DFT results

Formula, Space group, Case, Theory, Remark, Result, experimental value
Zn₆SeSTe₄, I222, -2.4% biaxial strain in the (010) plane, hybrid DFT (HSE06), -, volume per atom 23.1 Å³ per atom, -
VRh, Cmmm, "+4.5% biaxial strain in the (100) plane, other dimensions held", HISS, -, theoretical energy gap 0.00 eV, -
Nb₄Ni₄SiGe₃, I4mm, +1.5% uniaxial strain along [110], MN15-L, -, electronic density of states near the Fermi level (within about 0.4 eV) 0.705 states/eV per atom, -
Mn₃Co, P6₃/mmc, -, vdW-DF2, -, electronic density of states near the Fermi level (within about 0.2 eV) 1.266 states/eV per atom, -
hexagonal diamond Si, P63/mmc, -, DFT-PBEsol, -, volume per atom 20.0 Å³ per atom, Si (Fd-3m): volume 20.02 Å³/atom (diffraction)
Pb₅CdSe₆, C2/m, -, DFT (r2SCAN), doubtful, m_e* 0.20 m_e, -
ZrAu₂Al, P6₃/mmc, -, HSEsol, -, volume per atom 18.0 Å³ per atom, -
Ta₂V₃Mn, R3̄m, -, AM05, doubtful: it includes the strain energy of another functional's geometry, formation enthalpy -0.24 eV atom⁻¹, -
Zn₃Al, Pm3̄m, -, DFT (r2SCAN), -, volume per atom 14.9 Å³ per atom, -
AlP, P-6m2, -, BLYP, -, electronic density of states near the Fermi level (within about 0.2 eV) 0.315 states/eV per atom; mean carrier speed at the Fermi energy 10.78 10⁵ m/s; E − E_ZB 701.6 meV atom⁻¹, -
Mg₄SnTe₅, I4/mmm, -, r²SCAN+SOC, doubtful: it includes the strain energy of another functional's geometry, formation enthalpy -0.81 eV atom⁻¹, -
TiV₂Ga₃, Cmmm, -1.2% uniaxial strain along [010], hybrid DFT (HSE06), -, volume per atom 14.2 Å³ per atom, -
Sc2InN3, P-3m1, -, PBEsol on HSE06 bands with spin–orbit coupling, -, spherically averaged electron mobility μ_n (300 K) 202.1 cm²/(V s); basal-plane component of the electron mobility tensor at 300 K 213.2 cm²/(V s); electron mobility parallel to c at 300 K 180.0 cm²/(V s); mean electron mobility in the plane of strain at 300 K 213.2 cm²/(V s); electron mobility perpendicular to the strained plane at 300 K 180.0 cm²/(V s); isotropically averaged hole mobility (T = 300 K) 220.5 cm²/(V s), -
Cu₃Sn₂S₂, R3̄m, -, PET-OMat-S (machine-learned potential), -, formation enthalpy -0.09 eV atom⁻¹, -
2H-tantalum disulphide, P6₃/mmc, +3% uniaxial strain along [1-100], rVV10, -, "electronic density of states near the Fermi level (within about 0.2 eV) 0.850 states/eV per atom; elastic strain energy 8.958 meV atom⁻¹; uniaxial stress (+ tensile, − compressive) 4.833 GPa", -
CuAuIn4, P4/mmm, -, HSEsol, -, volume per atom 21.6 Å³ per atom, -